First-principles data

* rock-salt ScN [No. 225], +4.5% biaxial (001) strain at constant perpendicular cell length: GGA-PBEsol lowest optical phonon at the zone centre (negative if imaginary) 151.8 cm⁻¹
* CsSb₄F₁₃ [No. 82]: GGA-PBEsol calculated smallest direct gap 4.768 eV
* Ge2SbGaTe5 [P3m1], +2.4% biaxial strain in the (0001) plane: rev-vdW-DF2 strain normal to the (0001) plane -2.939 %
* CoAg [No. 156]: MACE-MPA-0 (machine-learned potential) volume 14.8 Å³/atom
* anti-Ruddlesden-Popper Sr4Sb2O [I4/mmm]: HSE06@PBE calculated band gap 1.67 eV
* LiOH [No. 129], under uniaxial strain of -2.4% in the [110] direction: r²SCAN+D3(BJ) static dielectric constant 6.7
* Mn5Fe5B4Si2 [Cm]: PET-OMat-S (machine-learned potential) bulk modulus 196 GPa
* LuTaO₄ [No. 4]: GGA-PBEsol volume 11.5 Å³/atom; vs experimental value: LuTaO4 (P2/c): volume 11.92 Å³/atom (diffraction)
* InCuAu2Sn2 [Immm]: LDA density of states within about 0.2 eV of the Fermi level 0.372 states/eV per atom
* wurtzite GaAs [No. 186]: GGA-PBEsol bulk modulus 66 GPa; vs experimental value: GaAs (F-43m): bulk modulus 75.4 GPa (single crystal, 298 K, from single-crystal elastic constants)
* RbLiSO [No. 156]: LAK calculated band gap 0.97 eV
* HfZrO₄ [No. 115], +4.5% biaxial (001) strain at constant perpendicular cell length: HSE06@PBE calculated smallest direct gap 5.605 eV
* BaPb₂As₂O₈ [No. 1], -2% biaxial strain parallel to (010): GGA-PBEsol hole mass (harmonic mean over directions) 1.638 m_e, energy relative to the unstrained cell 4.542 meV/atom, mean in-plane stress, positive in tension -2.285 GPa
* W₄Se₇Te [No. 8], +2.4% biaxial strain parallel to (100): PBE+D3(BJ) mean electron effective mass 0.46 m_e
* BaSr₂Hf₃O₉ [No. 123]: GGA-PBEsol volume 13.9 Å³/atom
* GeSiC₂ [No. 160], -1% biaxial strain parallel to (112̄0): PBE0@PBE calculated smallest direct gap 4.265 eV
* PbSi₂C₂Sn [No. 44]: GGA-PBEsol formation energy 0.29 eV/atom
* TaW₃S₆Te₂ [No. 187]: PBE+D3(BJ) volume 19.2 Å³/atom
* CuAgInSn [No. 156], +1% biaxial strain parallel to (101̄0): MACE-MPA-0 (machine-learned potential) volume 22.7 Å³/atom
* Sn₂Si [No. 74], under uniaxial strain of +1% in the [010] direction, other dimensions fixed: vdW-DF density of states within about 0.2 eV of the Fermi level 0.116 states/eV per atom, energy relative to the unstrained cell 0.724 meV/atom, uniaxial stress, positive in tension 0.663 GPa
* GaAlSb₂ [No. 115]: HSEsol calculated band gap 1.36 eV
* As₂SeTe₂ [No. 12]: PBE+D3(BJ) lattice constant a 14.35 Å, lattice constant b 3.944 Å, lattice constant c 9.067 Å, density 6.297 g/cm³, mean distance to the nearest neighbour 2.622 Å, β of the conventional cell 95.75 °
* NaLiTiCoO₄ [No. 8]: PW91 net magnetic moment 0.38 μB/atom
* BaTiO3 [Amm2], +1.5% uniaxial strain along [010]: GW (G₀W₀@PBE) calculated smallest direct gap 4.345 eV; vs experimental value: unstrained BaTiO3 (P4mm): smallest direct gap 3.05 eV (298 K, optical absorption)
* Cu₂MnSnSe₄ [No. 42]: GGA-PBE lattice constant a 8.206 Å, lattice constant b 8.211 Å, lattice constant c 11.51 Å, density 5.279 g/cm³, mean distance to the nearest neighbour 2.474 Å; vs experimental value: Cu2MnSnSe4 (tetragonal, I-42m): density 5.42 g/cm³ (experimental density)
* CsLaNb2O7 [P4/mmm], +2% uniaxial strain along [100]: r²SCAN (remark: doubtful) hole mass (harmonic mean over directions) 1.632 m_e
* Mg3P2 [Pn-3m], +1.5% biaxial strain in the (111) plane, other dimensions held: SevenNet-0 (machine-learned potential) (remark: without LO-TO splitting) highest zone-center phonon frequency 314 cm-1
* Cd3ZnSe2Te2 [Cm]: LDA volume 28.8 Å³/atom
* Sc2Ge2S5 [P-3m1]: rVV10 calculated smallest direct gap 0.993 eV
* Al₂NP [No. 160]: revPBE formation energy -0.61 eV/atom
* HfAg₅Sn₂ [No. 25], +1% biaxial strain parallel to (100): r²SCAN lattice constant a 4.663 Å, lattice constant b 5.950 Å, lattice constant c 5.668 Å, density 10.09 g/cm³, mean distance to the nearest neighbour 2.916 Å, shortest distance from Hf to its first shell of neighbours 2.947 Å
* γ-P₃N₅ [No. 44], under uniaxial strain of -1.2% in the [001] direction: optB88-vdW calculated smallest direct gap 3.180 eV